vdW-DF3-opt2 predicts that Fe₃Al (Fm-3m) has a spin magnetic moment of Fe of 2.37 μB. In the lab, Fe3Al (Fm-3m) shows an ordered moment of 1.5 μB (for Fe).
DFT (PBEsol) gives Li2Pd3B (P4332) a volume of 12.7 Å³ per atom. As measured, it has a volume of 12.83 Å³/atom (diffraction).
BEEF-vdW predicts that thio-LISICON Li₄GeS₄ has a volume of 19.0 Å³ per atom. As measured, it has a volume of 18.59 Å³/atom (diffraction).
rev-vdW-DF2 gives CuHg(SeO₃)₂ (P2₁/c) (remark: in its own antiferromagnetic order) a total magnetic moment per atom of 0.00 Bohr magnetons per atom.
DFT (PBE) gives Ag3VO4 (C2/c) an enthalpy of formation of -1.12 eV per atom.
HSE06 hybrid DFT predicts that LiGaS₂ (Pna2₁) has an enthalpy of formation of -1.16 eV per atom.
DFT (PBE) predicts that zircon-type BiVO₄ has a lattice constant a of 7.400 Å and a c lattice constant of 6.472 Å. In the lab, it shows a = 7.307, c = 6.466 Å.
HSEsol predicts that Ba2BiInSe5 (Cmc21) has a lattice constant a of 4.284 Å, a b of 19.001 Å and a c lattice constant of 13.135 Å. Experiment gives it a = 4.328, b = 19.117, c = 13.181 Å (293 K, diffraction, on the paper's own axes).